Within PBE, hexagonal perovskite cesium magnesium trichloride (ε<sub>biax</sub> = -0.5% in the (0001) plane) is found to have an electron effective mass of 0.38 m_e. A 2D form of MoS<sub>2</sub> (molybdenum disulphide) (in-plane uniaxial ε = -1.6%, ⊥ shortest lattice translation) was studied in PBE (remark: without LO-TO splitting), where its top zone-centre optical mode equals 462 cm-1. NaLaZr<sub>2</sub>O<sub>6</sub> [I-42m] (ε<sub>biax</sub> = +1.5% in the (001) plane) was studied in PBE, where its computed direct gap E<sub>g</sub>,dir equals 3.657 eV. Cu<sub>3</sub>In<sub>2</sub>GaSe<sub>6</sub> [P-4m2] (ε<sub>biax</sub> = +0.5% in the (001) plane) was studied in PBEsol, where its ε<sub>zz</sub> (z normal to the (001) plane) equals -0.651 %. Within r²SCAN, YCd4PO4 [P4/mmm] is found to have a volume per atom of 16 Å³/atom. Within PBEsol, ordered Mg<sub>0.5</sub>Cd<sub>0.5</sub>Al<sub>2</sub>O<sub>4</sub> [F-43m] is found to have a static dielectric constant ε<sub>0</sub> of 9. Within PBE, ordered Cd<sub>0.25</sub>Zn<sub>0.75</sub>S<sub>0.75</sub>Se<sub>0.25</sub> [Cm] (remark: without LO-TO splitting) is found to have a top zone-centre optical mode of 306 cm-1. GeSi<sub>5</sub> [C2/m] (ε_[010] = +1%, uniaxial) was studied in Tersoff (force field), where its strain-induced change in total energy equals 0.903 meV per atom and its axial stress under uniaxial loading (tensile positive) equals 1.419 GPa. Within LDA, Sr<sub>2</sub>SnPbO<sub>6</sub> [P4/mmm] is found to have a computed bandgap of 0.0 eV. Within SevenNet-0 (machine-learned potential), Ir2Co3Ni [C2/m] is found to have a compression modulus of 234 GPa. Within SevenNet-l3i5 (machine-learned potential), AuCu2Sn [P-6m2] is found to have a lowest q = 0 optical phonon frequency ν<sub>opt</sub> (minus sign if imaginary) of 75.34 cm-1. In experiments on unstrained Hg (solid, R-3m), the band gap is 0 eV (a metal, no gap). Within PBE+D3, Hg (elemental mercury) [P6/mmm] (ε_[0001] = -0.8%, uniaxial) is found to have a computed bandgap of 0.0 eV. Within PBE+D3(BJ), SbTaF<sub>8</sub> [P2/m] is found to have a unit-cell parameter a of 4.754 angstrom, a unit-cell edge length b of 6.648 angstrom, a lattice parameter c of 4.944 angstrom, a crystal density of 4.862 g/cm³, a mean nearest-neighbour distance of 1.956 angstrom and a β (conventional cell) of 96.33 °. Within LDA, Y3GaAl4O12 [R3] (on the lattice of In3GaAl4O12) is found to have a computed bandgap of 3.8 eV. Measurements on unstrained BaTiO3 (Amm2) find a volume of 12.87 Å³/atom (diffraction). Within PBEsol, BaTiO<sub>3</sub> (BTO) [Amm2] (ε<sub>biax</sub> = -0.8% in the (001) plane) is found to have a volume per atom of 13 Å³/atom. Within PBEsol, SnSi<sub>2</sub>CGe<sub>2</sub> [P3m1] ((0001) biaxial strain, ε<sub>∥</sub> = +2%, ε<sub>⊥</sub> = 0) is found to have a strain-induced change in total energy of 10.48 meV per atom and a mean in-plane normal stress in the tension-positive convention of 4.140 GPa. ordered Ca<sub>0.5</sub>Sr<sub>0.5</sub>O<sub>2</sub> [I422] (ε_[001] = +1.5%, uniaxial) was studied in PBEsol, where its average strain perpendicular to the loading direction equals -0.199 %. A 2D slab of HfSe$_2$SnTe$_2$ was studied in revPBE, where its near-Fermi-level density of states (DOS, window half-width ≈ 0.2 eV) equals 0.282 states/eV per atom. Within HSE06+D3(BJ)-ATM, ordered Hf<sub>0.25</sub>Zr<sub>0.25</sub>Ti<sub>0.5</sub>O<sub>2</sub> [Pmm2] (ε_[001] = +1.2%, uniaxial) is found to have a computed bandgap of 3.6 eV. Within CHGNet 0.3.0 (machine-learned potential), ordered Ge<sub>0.375</sub>Si<sub>0.625</sub> [Amm2] (ε<sub>biax</sub> = +3% in the (001) plane) is found to have a lowest q = 0 optical phonon frequency ν<sub>opt</sub> (minus sign if imaginary) of 52.07 cm-1. In the lab, MgSiP2 (I-42d) shows a volume of 20.65 Å³/atom (diffraction). Within SevenNet-0 (machine-learned potential), chalcopyrite magnesium silicon phosphide [I-42d] is found to have a volume per atom of 21 Å³/atom. Within r²SCAN+rVV10, GaB<sub>4</sub>N<sub>5</sub> [R3m] (ε<sub>biax</sub> = +2% in the (10-10) plane) is found to have an electron effective mass of 0.50 m_e. MgZnNF [P-6m2] ((0001) biaxial strain, ε<sub>∥</sub> = -3%, ε<sub>⊥</sub> = 0) was studied in HSE06, where its computed bandgap equals 1.0 eV. MoW3S6Se2 [Cm] (-0.8% uniaxial strain along [001]) was studied in r²SCAN (remark: doubtful), where its electron effective mass equals 0.51 m_e.